DFT results

r2SCAN gives ordered ZnSe0.125Te0.875 (space group Pmm2) an electron band mass of 0.13 mₑ. PBEsol gives MgMnMo2O8 (space group P2) (remark: doubtful) an electron band mass of 1.94 mₑ. PBEsol+DMFT gives Ni4IrCu2 (space group C2/m) a highest long-lived on-site d-electron moment in the paramagnetic (PM) phase of 0.229 μB, a highest instantaneous on-site magnetic moment of the d electrons of 1.031 μB and a ratio of the quasiparticle effective mass to the band mass of 1.668. PBEsol predicts that MoRh8 (space group I4/mmm) has a ΔHf of -0.13 eV/atom. LDA gives PtPd2Au (space group P4/mmm) (+3% biaxial strain in the (001) plane, other dimensions held) a D(E) averaged from about 0.2 eV below to about 0.2 eV above EF of 1.554 states/eV per atom, an average Fermi velocity of 2.577 10⁵ m/s, a strain energy per atom of 37.53 meV per atom and a half-trace of the in-plane stress tensor (compression negative) of 12.37 GPa. LDA gives SeOCl2 (space group Pca21) a ΔHf of -0.61 eV/atom. PBEsol gives HfFe4Al8 (space group I4/mmm) a cell volume per atom of 13.7 Å^3/atom. rVV10 gives Ca2FeO3Br (space group P4/nmm) (remark: not the ground state) a softest optical mode frequency at q = 0 (negative if unstable) of 37.18 cm^-1. AM05 predicts that Mo2Ru (space group I4/mmm) has a D(E) averaged from about 0.2 eV below to about 0.2 eV above EF of 1.247 states/eV per atom and an average Fermi velocity of 4.094 10⁵ m/s. r2SCAN gives YCrFeCoC (space group Pmmm) (under biaxial strain of -4.5% in the (001) plane, other dimensions fixed) a D(E) averaged from about 0.2 eV below to about 0.2 eV above EF of 0.773 states/eV per atom, a spin polarization P close to the Fermi level of -38.58 % and a highest spin magnetic moment among all atomic sites of 2.135 μB. PET-OMat-S (machine-learned potential) predicts that In6GaP2Sb5 (space group R3m) (at 1.5 GPa) has a cell volume per atom of 31.7 Å^3/atom. PBEsol gives U2OsC2 (space group I4/mmm) (+3.6% biaxial strain in the (001) plane) a length of lattice vector a of 3.535 Å, a c-axis length of 12.13 Å, a crystal density of 15.12 g/cm3, a mean nearest-neighbour distance of 2.139 Å, a shortest C nearest-neighbour distance of 2.080 Å and a d_max from C to its first coordination shell of 2.521 Å. Experiment gives unstrained U2OsC2 (filled MoSi2 type, I4/mmm) a = 3.46, c = 12.58 Å. PBEsol predicts that CsO2Cl (space group Cmcm) (+3% biaxial strain in the (100) plane) has a harmonic average of the effective mass of holes over crystal directions of 2.063 mₑ, a strain energy per atom of 1.748 meV per atom and a half-trace of the in-plane stress tensor (compression negative) of 0.506 GPa. MACE-MPA-0 (machine-learned potential) predicts that MgNi2Si2 (space group Cmcm) has a ΔHf of -0.42 eV/atom. WC predicts that PbHfO3 (space group Amm2) (same cell size and shape as PbTiO3) has an electron band mass of 0.29 mₑ. LDA+U predicts that Cs2RbFeF6 (space group I4/m) (no spin) has a calculated bandgap of 0.00 eV. SCAN predicts that RbMgCrI6 (space group P312) has a calculated bandgap of 1.88 eV. r2SCAN predicts that yuanjiangite (AuSn) (biaxial ε∥ = +1%, (0001) plane) has an ε⊥ (normal to the (0001) plane) of -0.614 %. HSE06 gives Sr2CuP2O8 (space group C2/m) a photon energy at which the absorption coefficient reaches 10 μm⁻¹ of 4.340 eV, an optical reflectivity at a wavelength of 589 nm of 5.935 %, an index of refraction at 589 nm of 1.644, an imaginary part of the refractive index at 589 nm of 0.000, an index of refraction at 193 nm of 1.648 and an imaginary part of the refractive index at 193 nm of 0.131. MACE-MPA-0+D3(BJ) (machine-learned potential) gives Ag2TeBr6 (space group R-3) (remark: without LO-TO splitting) a highest phonon wavenumber at q = 0 (without LO–TO splitting) of 173 cm^-1. r2SCAN predicts that Ca2RhPt3 (space group R-3m) has a ΔHf of -0.92 eV/atom. r2SCAN gives Hg3GeO4 (space group P1) a photon energy at which the absorption coefficient reaches 10 μm⁻¹ of 2.785 eV, an optical reflectivity at a wavelength of 589 nm of 18.59 %, an index of refraction at 589 nm of 2.516, an imaginary part of the refractive index at 589 nm of 0.000, an index of refraction at 193 nm of 1.740 and an imaginary part of the refractive index at 193 nm of 1.034. PET-OMat-S (machine-learned potential) predicts that AgGaSe2 (space group P-4m2) has an incompressibility of 50 GPa. Experimentally, AgGaSe2 (chalcopyrite, I-42d) has a bulk modulus of 59.8 GPa. vdW-DF2 predicts that Nb2AuC (space group P63/mmc) (+2% biaxial strain in the (11-20) plane) has a calculated bandgap of 0.00 eV. PBEsol gives Mn4RhPt (space group F-43m) (remark: not the ground state) a D(E) averaged from about 0.2 eV below to about 0.2 eV above EF of 1.510 states/eV per atom, a spin polarization P close to the Fermi level of 39.34 % and a highest spin magnetic moment among all atomic sites of 0.929 μB. HSE06 gives VCrP8 (space group C2) (remark: doubtful: it includes the strain energy of another functional's geometry) a ΔHf of -0.29 eV/atom. r2SCAN gives PdSn4 (space group Ccce) (uniaxial [100] strain of +2%) a cell volume per atom of 24.4 Å^3/atom. In the lab, unstrained PdSn4 (Ccce) shows a volume of 23.55 Å³/atom (diffraction). r2SCAN gives MnP-type NiGe a length of lattice vector a of 5.293 Å, a b lattice parameter of 3.458 Å, a c-axis length of 5.808 Å, a crystal density of 8.207 g/cm3, a mean nearest-neighbour distance of 2.324 Å and a shortest Ge nearest-neighbour distance of 2.324 Å. Measurements on NiGe (Pnma) find a = 5.381, b = 3.428, c = 5.811 Å (diffraction, on the paper's own axes). rev-vdW-DF2 gives HfZr2TaSe8 (space group P2/m) a cell volume per atom of 24.1 Å^3/atom. PBEsol predicts that Pt3AuPd2Cu6 (space group I4mm) (biaxial ε∥ = -1.5%, (100) plane) has a strain energy per atom of 4.783 meV per atom and a half-trace of the in-plane stress tensor (compression negative) of -3.803 GPa. r2SCAN+D3(BJ) predicts that PtSSe (space group P3m1) (uniaxial [11-20] strain of -0.5%) has a length of lattice vector a of 3.635 Å, a c-axis length of 20.85 Å, a crystal density of 8.551 g/cm3, a mean nearest-neighbour distance of 2.442 Å, a shortest S nearest-neighbour distance of 2.404 Å and a d_max from S to its first coordination shell of 2.419 Å. PET-MAD-S 1.6 (machine-learned potential) gives CdHg2S2Se (space group Cmc21) an incompressibility of 53 GPa.